Computed values

| Crystal | Space group | System | expt. | Functional | Remark | Result |
|---|---|---|---|---|---|---|
| Sr2GaSi (strontium gallium silicide) | C2 | - | - | GGA-PBEsol | - | DOS near EF (about ±0.4 eV) 0.503 states/eV per atom; highest zone-center phonon frequency of the computed cell 261.9 cm⁻¹ |
| intermetallic AuPd3 | Pmm2 | - | - | LDA | - | atomic volume 14.8 Å3/atom |
| Ta2HfC2Si | I4mm | - | - | PET-MAD-S 1.6 (machine-learned potential) | - | C44 49.02 GPa; Hill-averaged Poisson ratio 0.330; polycrystalline longitudinal sound velocity 4.999 km s⁻¹; polycrystalline shear wave velocity 2.521 km s⁻¹; θD from the mean sound velocity 346.3 K |
| Cd1 Mg2 S2 Se4 Zn3 | P1 | (100) in-plane biaxial strain of -4.5% | - | r²SCAN | - | atomic volume 22.3 Å3/atom |
| Ba1 Cu1 O2 Se1 Sr1 | I4/mmm | (001) in-plane biaxial strain of +0.5% | - | PET-MAD-S 1.6 (machine-learned potential) | - | lowest zone-centre optic mode frequency (negative when imaginary) 83.04 cm⁻¹ |
| intermetallic PtPdNi2 | Cmmm | - | - | HSE | - | net magnetization 0.76 μ_B/atom |
| Ag3TiF7 (silver titanium fluoride) | R3m | -1% [11-20] uniaxial strain | - | optB88-vdW | - | calculated band gap 1.60 eV |
| HfTi2Te6 | P-31m | -3% biaxial strain in the (0001) plane | - | HSE06+D3(BJ) | - | atomic volume 24.7 Å3/atom |
| BaBiSe3 | Imma | - | - | GGA-PBEsol | - | lowest zone-centre optic mode frequency (negative when imaginary) -41.46 cm⁻¹ |
| intermetallic V2Sn | I4/mmm | - | - | HSE | - | E_f -0.15 eV atom⁻¹ |
| Ag2ZnSnS4 | Pc | -0.75% biaxial strain in the (001) plane | - | HSE | - | atomic volume 23.2 Å3/atom |
| intermetallic MgPd2Ag | Fm-3m | - | - | r²SCAN | - | electrical resistivity at 300 K 3.5 micro-ohm cm |
| Na2InSbI5Br | P1 | - | - | GGA-PBEsol | doubtful | effective mass of electrons 0.45 mₑ |
| Al2 As1 Sb1 | P3m1 | (10-10) in-plane biaxial strain of -1.2% | - | PET-MAD-S 1.6 (machine-learned potential) | - | strain energy per atom 2.845 meV/atom; mean in-plane stress σ∥ (positive = tensile) -1.477 GPa |
| Se1 Te1 Y2 | R3m | +1.5% [11-20] uniaxial strain | - | HSE | - | DOS near EF (about ±0.2 eV) 0.101 states/eV per atom; strain energy per atom 1.613 meV/atom; uniaxial stress (tension positive) 1.303 GPa |
| intermetallic CuSn2 | Fm-3m | lattice parameters set to IrSn2 values | - | r²SCAN | - | mean nearest-neighbour distance 2.758 angstrom; mean Cu-site bond distance (CN = 8) 2.758 angstrom |
| NaZnCdAlSe3S | P1 | - | - | r2SCAN+D4 | - | average ε∞ 5.165; n_avg (long-wavelength limit, mean over directions) 2.273 |
| intermetallic TaW | Cmmm | - | - | r²SCAN | - | polycrystalline shear wave velocity 2.068 km s⁻¹; θD from the mean sound velocity 270.5 K |
| Hf6 N2 O1 | P-31m | - | - | HSE | - | lowest zone-centre optic mode frequency (negative when imaginary) 106.4 cm⁻¹ |
| intermetallic Zr4RuCu | Cmmm | (100) in-plane biaxial strain of -0.5% | - | HSE | - | DOS near EF (about ±0.2 eV) 0.501 states/eV per atom; strain energy per atom 0.663 meV/atom; mean in-plane stress σ∥ (positive = tensile) -1.079 GPa |
| TaRh2B4 (tantalum rhodium boride) | Immm | +1.5% [001] uniaxial strain | - | r²SCAN | - | lowest zone-centre optic mode frequency (negative when imaginary) 112.5 cm⁻¹ |
| NiPdAgIn | Pmmm | - | - | HSE | - | E_f -0.24 eV atom⁻¹ |
| intermetallic V3Zn | P4/mmm | - | - | r2SCAN+SOC | - | atomic volume 13.4 Å3/atom |
| Cd4HgSe5 (cadmium mercury selenide) | R3m | under an applied pressure of 4 GPa | - | r²SCAN | - | lowest zone-centre optic mode frequency (negative when imaginary) 13.11 cm⁻¹ |
| F1 In1 Mo1 O4 | C2/m | +3% [001] uniaxial strain | - | PET-OMat-S (machine-learned potential) | - | atomic volume 18.2 Å3/atom |
| intermetallic W2Al | I4/mmm | - | - | r²SCAN | - | lowest zone-centre optic mode frequency (negative when imaginary) 146.8 cm⁻¹ |
| Al1 In1 S6 Si2 | Cm | - | - | rVV10 | doubtful: the cell and its end members may not have kept one structure | mixing enthalpy with respect to C2/m InSiS3 and C2/m AlSiS3 -5.622 meV/atom |
| Ba1 O1 S1 Zn1 | P63mc | - | - | HSE | - | calculated lowest direct bandgap 3.626 eV |
| 3R-WSe2 | - | - | WSe2 (P63/mmc): volume 20.15 Å³/atom (diffraction) | r2SCAN+D3(BJ)-ATM | - | atomic volume 20.9 Å3/atom |
| Se1 Te1 Zn2 | R3m | (0001) in-plane biaxial strain of +1% | - | SevenNet-0 (machine-learned potential) | - | strain energy per atom 1.332 meV/atom; mean in-plane stress σ∥ (positive = tensile) 0.814 GPa |
| Al1 B1 N2 | Pmc21 | (100) in-plane biaxial strain of -2.4% | - | GGA-PBEsol | without LO-TO splitting | ω_max(Γ) 1066 cm⁻¹ |
| Ba1 Na1 O6 Sc1 W1 | F-43m | - | - | BLYP | - | calculated lowest direct bandgap 2.157 eV |